{"compound": "LaThRu₆B₄", "space_group": "P6/mmm, hexagonal", "method": "MACE-MPA-0 (machine-learned potential)", "volume [Å³/atom]": 13.9}
{"compound": "V₁₇MnGa₂Ge₄", "space_group": "Pmm2, orthorhombic", "method": "DFT-PBE", "magnetic moment per atom [μ_B/atom]": 0.00}
{"compound": "Co3O4", "space_group": "Fd-3m", "system": "+5.4% shear strain between [001] and [110]", "method": "DFT-PBE", "magnetic moment per atom [μ_B/atom]": 0.00}
{"compound": "zincblende cobalt mononitride", "system": "-1.2% strain applied along the [111] axis", "method": "DFT-PBE", "density of states within about 0.2 eV of the Fermi energy [states/eV per atom]": 0.741, "⟨v_F⟩ [10⁵ m/s]": 4.884, "strain-induced change in total energy [meV/atom]": 0.704, "applied uniaxial stress (σ > 0 for tension) [GPa]": -2.071}
{"compound": "GeSiCSn", "space_group": "P3m1, trigonal", "system": "uniaxial [0001] strain of +3.6%, laterally clamped", "method": "DFT-r2SCAN", "density of states within about 0.2 eV of the Fermi energy [states/eV per atom]": 0.060}
{"compound": "NbTa5IrPt", "space_group": "Pmm2", "method": "vdW-DF-cx", "E_form [eV/atom]": -0.45}
{"compound": "SiGe", "space_group": "P3̄m1, trigonal", "experimental value": "Si0.5Ge0.5 (diamond-type random alloy, Fd-3m): highest zone-centre phonon = 490 cm⁻¹ (film, 300 K, Raman scattering)", "method": "revPBE", "remark": "without LO-TO splitting", "ω_max(Γ) [cm⁻¹]": 460}
{"compound": "Hf₄Ni₇Ge₆", "space_group": "Im3̄m, cubic", "method": "PET-OMat-S (machine-learned potential)", "remark": "without LO-TO splitting", "ω_max(Γ) [cm⁻¹]": 257}
{"compound": "In₂Te₃ (diindium tritelluride)", "system": "isolated sheet", "method": "DFT (LDA)", "density of states within about 0.2 eV of the Fermi energy [states/eV per atom]": 0.401}
{"compound": "La3YO6", "space_group": "P3m1", "method": "DFT-PBEsol", "computed VBM–CBM gap [eV]": 3.83}
{"compound": "GaY₃N₄", "space_group": "P3m1, trigonal", "method": "DFT-PBEsol", "computed VBM–CBM gap [eV]": 0.80}
{"compound": "Pd₃Zn₃Al₂", "space_group": "Pmm2, orthorhombic", "system": "P = 9 GPa", "method": "DFT (LDA)", "DOS at the Fermi level [states/eV per atom]": 0.279}
{"compound": "TaNbO₅", "space_group": "Pm, monoclinic", "system": "+2.4% equibiaxial strain in (001), other strain components zero", "method": "PET-OMAD-S (machine-learned potential)", "strain-induced change in total energy [meV/atom]": 24.72, "avg. in-plane stress (+ = tension) [GPa]": 11.40}
{"compound": "InAl2As3", "space_group": "P3m1", "system": "+0.8% uniaxial strain along [0001]", "method": "GFN1-xTB (tight binding)", "remark": "without LO-TO splitting", "ω_max(Γ) [cm⁻¹]": 349}
{"compound": "In₂SeS", "space_group": "P3̄m1, trigonal", "method": "GW (G0W0 from PBE)", "computed E_g (direct) [eV]": 1.219}
{"compound": "ZrW₂NbC₄", "space_group": "Pmm2, orthorhombic", "system": "P = 5 GPa", "method": "DFT-r2SCAN", "lattice constant a [angstrom]": 3.003, "lattice parameter b [angstrom]": 5.711, "c [angstrom]": 5.246, "mass density [g/cm³]": 11.07, "average nearest-neighbour interatomic distance [angstrom]": 2.191, "average nearest-neighbor distance at the 6-coordinate Zr site [angstrom]": 2.333}
{"compound": "K2SiO3", "space_group": "C2/c", "method": "DFT-PBE", "average electron effective mass [m_0]": 0.54}
{"compound": "MgLu", "space_group": "Pm3̄m, cubic", "system": "lattice parameters set to MgDy values", "method": "PET-OMat-S (machine-learned potential)", "remark": "without LO-TO splitting", "ω_max(Γ) [cm⁻¹]": 202}
{"compound": "Ru₄GeSi₃", "space_group": "R3, rhombohedral", "system": "+4.5% equibiaxial strain in (112̄0), other strain components zero", "method": "DFT-PBE", "remark": "doubtful: the gap is so narrow that the bands may be crossed or inverted", "computed VBM–CBM gap [eV]": 0.02}
{"compound": "CsBa₂PI₂", "space_group": "P6̄m2, hexagonal", "system": "+2.25% [0001]/[112̄0] shear strain", "method": "DFT (LDA)", "harmonic mean of the directional hole effective masses [m_0]": 2.323, "strain-induced change in total energy [meV/atom]": 1.033, "shear component of the stress tensor [GPa]": 0.364}
{"compound": "HgFe₂S₄", "space_group": "Fd3̄m, cubic", "method": "DFT-PBEsol", "density of states within about 0.4 eV of the Fermi energy [states/eV per atom]": 0.907, "spin polarization ratio near the Fermi energy [%]": -68.24, "max. atomic spin moment m_s [μ_B]": 0.911}
{"compound": "Sc2PCl", "space_group": "Fmmm", "system": "at 6 GPa", "method": "DFT-r2SCAN", "density of states within about 0.2 eV of the Fermi energy [states/eV per atom]": 0.593}
{"compound": "W₃MoSe₈", "space_group": "P6̄m2, hexagonal", "system": "P = 2 GPa", "method": "PBE+D3(BJ)", "lattice constant a [angstrom]": 3.258, "c [angstrom]": 25.02, "mass density [g/cm³]": 9.235, "average nearest-neighbour interatomic distance [angstrom]": 2.526, "shortest W–neighbor distance in the first coordination shell [angstrom]": 2.528, "distance from tungsten to the furthest atom in its first coordination sphere [angstrom]": 2.529}
{"compound": "rock-salt SnTe", "space_group": "Fm-3m", "system": "-1% biaxial strain in the (001) plane", "experimental value": "unstrained SnTe (Fm-3m): volume = 31.55 Å³/atom (diffraction)", "method": "WC", "volume [Å³/atom]": 31.2}